Simulation summary

Within r2SCAN+rVV10, a two-dimensional crystal of In2Ga2Se3Te [Pm] (N = 2 layers) (remark: doubtful) is found to have an electron affinity of 4.15 eV.
Within r2SCAN+D3(BJ), a (010) slab of InGaS3 [Cm] (slab thickness = 7.6 Å) (remark: doubtful: it includes the strain energy of another functional's geometry) is found to have a surface energy of 0.36 J/m².
Within r2SCAN+rVV10, a (110) slab of WCoCuAl [P4mm] (slab thickness = 7.9 Å) is found to have a net moment of 0.29 μB per atom.
Experimentally, unstrained GaSe (R3m) has a band gap of 2.0 eV. Within DFT-LDA, γ-gallium(II) selenide (-1% biaxial strain in the (0001) plane) is found to have a calculated widest gap near the Fermi level of 0.841 eV and a calculated gap between filled and empty levels of 0.841 eV.
A two-dimensional crystal of antimony(III) selenide [Pnma] (N = 2 layers) was studied in PBE+D3(BJ) (remark: doubtful), where its mean electron mass equals 0.19 electron masses.
Within MACE-MPA-0 (machine-learned potential), Na2Ba6BiSbO12 [R-3] is found to have a bulk modulus of 72 GPa.
TaNbO5 [Pmc21] was studied in DFT (PBE), where its calculated band gap equals 2.70 eV.
A (110) slab of cubic VFeSb (slab thickness = 4.1 Å) was studied in WC (remark: doubtful), where its work function equals 4.10 eV.
Within PET-OMAD-S (machine-learned potential), a (010) slab of NaLaAg2Zn2 [Cm] (slab thickness = 7.0 Å) is found to have a surface energy of 0.80 J/m².
Within PW91, a (0001) film of Fe3Co2 (about 8 Å thick ({111} on the underlying cubic axes)) is found to have a density of states within about 0.2 eV of the Fermi level of 0.879 states/eV per atom, a spin polarisation near the Fermi level of -60.77 % and a largest spin moment on one atom of 2.636 μB.
Within DFT-LDA, dicalcium germanide [Pnma] (remark: doubtful: it includes the strain energy of another functional's geometry) is found to have an energy of formation of -0.74 eV per atom.
Au substituting for Fe in FeIn2S4 [I41/amd] (1 in 4) was studied in DFT (PBE), where its substitution energy equals 0.53 eV.
Within MACE-MPA-0 (machine-learned potential), Al2HfO5 [Cmcm] is found to have a volume of 11.3 Å³ per atom.
Within r2SCAN+rVV10, Fe incorporated on the Ti sublattice (6-fold site) in BST50 [P4mm] (1 out of 6) (remark: doubtful: it includes the strain energy of another functional's geometry) is found to have a substitution energy of 6.45 eV.
Within DFT-LDA, a two-dimensional crystal of 2H-WSSe [P63mc] (N = 3 layers) (remark: doubtful) is found to have an ionization potential of 4.04 eV.
Cd incorporated on the Li sublattice in Li2AgP [P63/mmc] (25% Cd substitution) was studied in DFT (PBE), where its density of states within about 0.4 eV of the Fermi level equals 0.211 states/eV per atom.
Within RPBE, a (100) slab of ordered W0.5Mo0.5Si2 [C2/m] (slab thickness = 4.1 Å) is found to have a density of states within about 0.2 eV of the Fermi level of 0.763 states/eV per atom.
Within DFT (PBEsol), a neutral Zr-on-Sn antisite defect in Zr6AlSn [Pm-3] (pure-element reservoirs, 32-atom supercell) (remark: doubtful) is found to have a defect formation energy of 1.55 eV.
Within GLLB-SC, SnGeSi4 [Imm2] is found to have a hole mass (harmonic mean over directions) of 0.176 m_e.
A two-dimensional crystal of HfSSe was studied in PW91, where its ionization potential equals 5.88 eV.
In experiments on PbS0.5Se0.5 (alloy, Fm-3m), the band gap is 0.33 eV (300 K). ordered PbS0.5Se0.5 [C2/m] was studied in DFT-LDA (remark: doubtful: the gap is so narrow that the bands may be crossed or inverted), where its calculated band gap equals 0.06 eV.
Within DFT-LDA, N incorporated on the O sublattice (site 2 of 4) in NiO8ICl [R3] (1 out of 24) is found to have a net spin moment of the cell of 7 μB and a largest spin moment on one atom of 1.548 μB.
Within PET-MAD-S 1.6 (machine-learned potential), yttrium nickel borocarbide [I4/mmm] is found to have a volume of 10.8 Å³ per atom.
Experiment gives SnO2 (P42/mnm) an electron mass of 0.3 m_e (density-of-states). Within r2SCAN+D3(BJ), SnO2 [P63mc] is found to have a mean electron mass of 0.27 electron masses.